Calculated properties

Compound & Space group & Case & experiment & Method & Remark & Result \\
\hline
Re5Ni & Cmmm & at 7.5 GPa & - & DFT (PBE) & - & average DOS within approximately ±0.2 eV of the Fermi level 0.757 states/eV per atom \\
YInSiMoS8 & I-4m2 & - & - & PET-MAD-S 1.6 (machine-learned potential) & - & C11 64.94 GPa; C12 28.39 GPa; C13 47.32 GPa; C33 136.9 GPa; C44 -15.33 GPa \\
Ca3In & Fm-3m & +2% biaxial strain in the (001) plane & - & MACE-MPA-0 (machine-learned potential) & - & energy relative to the unstrained structure 1.757 meV atom⁻¹; average in-plane stress (tensile positive) 0.441 GPa \\
CuGaO2 & P3m1 & - & - & MACE-MPA-0 (machine-learned potential) & - & lowest q = 0 optical phonon frequency ν$_{opt}$ (minus sign if imaginary) 57.67 cm-1 \\
CoNi$_{2}$Cu$_{2}$ & R3m & +1.5% (0001) biaxial strain & - & DFT (r2SCAN) & - & total magnetic moment per atom 0.59 Bohr magnetons per atom \\
La$_{2}$ScLuO$_{6}$ & Pm & - & - & DFT (PBEsol) & - & E$_{f}$ -3.66 eV/atom \\
Al$_{2}$GaP$_{2}$As & P3m1 & +3% (10-10) biaxial strain & - & DFT-LDA & - & hole effective mass (harmonic mean over directions) 0.169 m_0 \\
β-Li$_{3}$N & P6$_{3}$/mmc & - & Li3N (P6/mmm): volume 11.36 Å³/atom (diffraction) & PET-OMat-S+D3(BJ) (machine-learned potential) & - & mean atomic volume 7.9 Å^3/atom \\
TaTiO4 & Cmmm & +0.75% biaxial strain in the (100) plane & - & MACE-MPA-0 (machine-learned potential) & - & energy relative to the unstrained structure 1.516 meV atom⁻¹; average in-plane stress (tensile positive) 2.756 GPa \\
BiSbSeTe$_{2}$ & - & 2D form, ε$_{yy}$ = +3.2%, other strain components zero, y in-plane and ⊥ shortest lattice vector & - & RPBE+D3 & doubtful & electron affinity (EA) 4.65 eV \\
GaP & I-4m2 & - & - & GFN1-xTB (tight binding) & - & relative energy vs. the sphalerite-type polymorph 430.1 meV atom⁻¹ \\
GeTiO3 & - & sheet & - & DFT (PBEsol) & - & electron affinity (EA) 3.94 eV \\
HfZrTiN$_{3}$ & P3m1 & +2.25% (0001) biaxial strain, out-of-plane dimension fixed & - & DFT (PBEsol) & - & average DOS within approximately ±0.2 eV of the Fermi level 0.363 states/eV per atom; energy relative to the unstrained structure 20.14 meV atom⁻¹; average in-plane stress (tensile positive) 12.91 GPa \\
ZrPtS$_{2}$Se$_{2}$ & - & 2D form & - & WC & doubtful & electron affinity (EA) 4.83 eV \\
Cd3Hg3Zn2Se8 & Cmm2 & +2.4% biaxial strain in the (001) plane & - & DFT (PBEsol) & - & first-shell Zn bond distance (max.) 2.474 Å; ε$_{zz}$ (z normal to the (001) plane) -3.475 % \\
W3MoO12 & P4mm & -1% biaxial strain in the (001) plane & - & DFT (PBEsol) & - & average in-plane stress (tensile positive) -4.445 GPa \\
ZnHgBr$_{4}$ & - & 2D form, +3.6% equibiaxial in-plane strain & - & SCAN & doubtful & electron band mass 0.49 m_0 \\
AlIn2GaN4 & Cm & - & - & TPSS & - & electron band mass 0.09 m_0 \\
BiCu$_{2}$PS$_{2}$ & I4/mmm & - & - & DFT (PBE) & - & average DOS within approximately ±0.2 eV of the Fermi level 0.759 states/eV per atom \\
Ac$_{2}$ZnSn & Fm-3m & +1% (001) biaxial strain & - & DFT (PBEsol) & - & lowest q = 0 optical phonon frequency ν$_{opt}$ (minus sign if imaginary) 82.98 cm-1 \\
Fe6CoPt & P4/mmm & +2% biaxial strain in the (001) plane & - & DFT (PBEsol) & - & total magnetic moment per atom 2.27 Bohr magnetons per atom \\
Co$_{2}$PdNi & P2$_{1}$/m & - & - & optB88-vdW & - & calculated band-gap energy 0.00 eV \\
Sc$_{2}$InN$_{3}$ & Immm & uniaxial strain ε = -3% along [010] & - & DFT-LDA & - & hole effective mass (harmonic mean over directions) 0.490 m_0 \\
SnSiS2Se2 & - & sheet, +2.4% biaxial strain in its plane & - & SCAN & doubtful & VBM depth below vacuum 6.18 eV \\
HfCo$_{6}$Ge$_{6}$ & P6/mmm & -2.4% (0001) biaxial strain & - & DFT (PBEsol) & - & ε$_{zz}$ (z normal to the (0001) plane) 1.269 % \\
Os$_{2}$MgZn$_{4}$Ga & R-3m & - & - & PET-MAD-S 1.6 (machine-learned potential) & - & mean atomic volume 14.2 Å^3/atom \\
IrRu$_{3}$Si$_{4}$ & Pm & - & - & PET-OMat-S (machine-learned potential) & - & lowest q = 0 optical phonon frequency ν$_{opt}$ (minus sign if imaginary) 106.5 cm-1 \\
Ta$_{3}$Ge$_{2}$Si$_{4}$ & Fmm2 & - & - & MS2 & - & calculated band-gap energy 0.00 eV \\
BaTi$_{2}$ZrO$_{6}$ & R32 & under 6 GPa pressure & - & DFT (r2SCAN) & - & average DOS within approximately ±0.2 eV of the Fermi level 0.357 states/eV per atom; spin polarization ratio near the Fermi energy 89.16 %; maximum local spin moment 0.734 μB \\
CaO$_{2}$ & I4/mmm & - & - & DFT (r2SCAN) & - & calculated minimum direct energy gap 3.699 eV \\
TiRuO3 & R3c & - & - & PET-OMat-S (machine-learned potential) & doubtful: it relaxed to a cell whose proportions differ from the given one's by over 8% & C11 170.8 GPa; C12 260.2 GPa; C13 218.9 GPa; C33 309.8 GPa; C44 112.9 GPa \\
MgZnO$_{2}$ & Cm & Cm-type order, 44% pairs of dissimilar atoms & - & WC & - & relative energy vs. the Cm ordering with 56% heteroatomic pairs 1.701 meV atom⁻¹ \\